Simulation summary

We ran PBE+D3(BJ) on a neutral vacancy on the W sublattice in WVS₄ (P6̄m2, no. 187) (24-atom supercell, referenced to the pure elements) and found that its defect formation energy is 6.4 eV.
As measured, BaCl2 (Pnma) has a formation enthalpy of -858.6 kJ/mol (α, 298.15 K, solution calorimetry). When orthorhombic BaCl₂ is calculated with GGA-PBEsol, the E_form is -2.6 eV atom⁻¹.
We ran LDA on a neutral interstitial Cu atom in HfSn₂Se₆ (C2/m, no. 12) (27-atom supercell, referenced to the pure elements) (remark: doubtful: it includes the strain energy of another functional's geometry) and found that its defect formation energy is -0.4 eV.
When the (101̄0) surface plane of alpha-NaFeO2-type KBiS₂ (4.8 Å thick film) is calculated with r²SCAN, the mean NN distance is 2.667 Å, the distance between the top and bottom atomic planes of the slab is 4.441 Å and the separation of the closest pair of atoms is 2.436 Å.
In experiments on TiO2 (phase not stated), the electron affinity is 3.9 eV. When the (001) surface of TiO2(B) (C2/m) (19.0 Å film) is calculated with LDA, the EA is 4.9 eV.
We ran PBE+D3(BJ) on the (101̄1) surface plane of CaCd₂Sb₂ (P3̄m1, no. 164) (14.2 Å thick film) (remark: doubtful: it includes the strain energy of another functional's geometry) and found that its surface energy γ is 0.8 J/m^2.
We ran HSE on the (112̄0) surface plane of Al₃BiAsSb (P3m1, no. 156) (6.4 Å thick film) and found that its calculated minimum direct energy gap is 0.691 eV.
We ran HSE06@PBE on the (112̄0) surface plane of ordered InP₀.₅As₀.₅ (P3m1, no. 156) (4.2 Å thick film) and found that its EA is 3.3 eV.
In the lab, Rb3AuGe4 (Pmmn) shows a volume of 32.68 Å³/atom (diffraction). When Rb₃AuGe₄ (Pmmn, no. 59) is calculated with GGA-PBEsol, the average volume per atom is 32 Å3/atom.
We ran AM05 on ZnSiO₃ (Imm2, no. 44) and found that its calculated widest band gap in the vicinity of the Fermi level is 2.639 eV and its calculated energy gap between occupied and unoccupied states is 2.639 eV.
When a neutral N vacancy (site 7 of 8) in Si5GeN8 (Pm) (42-atom cell) is calculated with GGA-PBE (remark: doubtful: the moment doesn't fit the electron count, so bands are partly filled on this k-mesh), the total spin moment m_s of the cell is 0.556 μB and the largest single-site spin moment (m_max) is 0.037 μB.
We ran r²SCAN on Ti incorporated on the Sc sublattice (site 2 of 2) in YSc₂In₂N₅ (I4mm, no. 107) (Ti doping level: 25%) (remark: doubtful: the moment doesn't fit the electron count, so bands are partly filled on this k-mesh) and found that its total spin moment m_s of the cell is 0.621 μB and its largest single-site spin moment (m_max) is 0.469 μB.
When the (110) surface plane of chalcopyrite AgAlS₂ (I4̄2d, no. 122) (8.0 Å thick film) is calculated with GGA-PBEsol, the surface energy γ is 0.5 J/m^2.
We ran GGA-PBE on the (112̄0) surface plane of Mg₂HgZnTe₄ (R3m, no. 160) (4.6 Å thick film) and found that its ionization energy is 5.6 eV.
When Zn₅S₃SeTe (Imm2, no. 44) is calculated with GGA-PBE, the average volume per atom is 23 Å3/atom.
We ran GLLB-SC on WMoS3Se (Cm) and found that its calculated minimum direct energy gap is 1.902 eV.
We ran GGA-PBEsol on InGaS2 (Pmn21) and found that its calculated widest band gap in the vicinity of the Fermi level is 1.327 eV and its calculated energy gap between occupied and unoccupied states is 1.327 eV.
We ran MACE-MPA-0 (machine-learned potential) on Hf₃CN₂ (Immm, no. 71) and found that its Voigt–Reuss–Hill shear modulus is 181.6 GPa, its VRH Young's modulus is 451.9 GPa, its frequency of the highest optical mode at Γ in the computed cell is 558.3 cm-1, its mixing enthalpy with respect to Fm3̄m HfN and Fm3̄m HfC is -64.48 meV atom⁻¹, its Voigt-Reuss-Hill Poisson ratio ν_VRH is 0.244 and its longitudinal wave velocity of the polycrystalline aggregate is 6.319 km s⁻¹.
We ran GGA-PBEsol on ScBiO₂S (Cmcm, no. 63) and found that its average volume per atom is 16 Å3/atom.
We ran SevenNet-0 (machine-learned potential) on the (100) surface plane of GeSi₂ (C2/m, no. 12) (11.8 Å thick hydrogen-passivated film) and found that its surface energy γ relative to the bulk crystal and gas-phase H₂ is 0.130 J/m^2.
In the lab, Al2O3 (amorphous) shows an electron affinity of 3 eV. When the (10-11) surface of α-Al2O3 (R-3c) (6.0 Å film) is calculated with r2SCAN+D3(BJ), the EA is 2.5 eV.
We ran GGA-PBE on a neutral vacancy on the F sublattice in Cu₂NF (P4̄m2, no. 115) (cell size N_atoms = 32) and found that its density of states within about 0.4 eV of the Fermi energy is 0.380 states/eV per atom.
We ran HSE on As incorporated on the S sublattice (next to 3 Hf) in HfZrS₂Se₂ (P3m1, no. 156) (1-in-8 replacement) (remark: doubtful) and found that its total spin moment m_s of the cell is 0.000 μB and its largest single-site spin moment (m_max) is 0.000 μB.
We ran GGA-PBEsol on the (11-20) surface of GaAlP2 (R3m) (7.7 Å film) and found that its EA is 4.4 eV.